Calculated properties

1. ramsdellite-type titanium dioxide: r2SCANh computed largest E_g near the Fermi energy 3.817 eV, computed HOMO-LUMO energy gap ΔE_HL 3.817 eV; vs experiment: TiO2 (phase not stated): band gap = 3.03 eV (0 K)
2. Cs3MoO3F3 in R3, P substituting for O, 1 in 9: r2SCAN net spin magnetic moment per cell 1 μB, maximum local spin moment 0.508 μB
3. nickel aluminate in No. 141, sodium at the nickel position (NaNi), 1 in 4: PBEsol energy of substitution -1.76 eV
4. CdZn5Se4Te2 in Cm, Au substituting for Zn (site 5 of 5), 1 in 15: PBEsol computed largest E_g near the Fermi energy 0.469 eV, computed HOMO-LUMO energy gap ΔE_HL 0.000 eV
5. NbNi2Al in No. 194, zinc at the aluminum position (ZnAl), 1 in 8: OFR2 (remark: doubtful: the average over energy may be far from the value at the Fermi level itself, and can even change the other way) electronic density of states near the Fermi level (within about 0.4 eV) 0.569 states/eV per atom
6. HfFeGe in P4/nmm, (100) surface, 9.6 Å film: PBEsol γ_surf 2.40 J/m^2
7. platinum monoboride in No. 164, (10-10) facet, 15.9 Å film: LDA electronic density of states near the Fermi level (within about 0.2 eV) 0.197 states/eV per atom
8. V5Pd in No. 12, niobium at the vanadium position (Nb_V) (site 2 of 3), 1 in 20: PBEsol energy of substitution 0.34 eV
9. KCaBiI6 in No. 149, (11-20) facet, 11.8 Å film: r2SCAN γ_surf 0.19 J/m^2
10. molybdite (molybdenum(VI) oxide), arsenic at the molybdenum position (AsMo), 12.5% As: rVV10 (remark: doubtful) computed largest E_g near the Fermi energy 1.090 eV; vs experiment: undoped MoO3 (orthorhombic alpha-MoO3, Pnma): band gap = 3.2 eV
11. Cs3KTa3BiO12 in R-3m: MACE-MPA-0 (machine-learned potential) (remark: doubtful: the cell and its end members may not have kept one structure) E_mix (ref. K4Ta3BiO12 and Cs4Ta3BiO12, both Im-3m) 8.487 meV per atom
12. ordered In0.5Ga0.5Te in No. 140, (1 0 1) facet, 13.0 Å film: r2SCAN CBM depth below vacuum 4.12 eV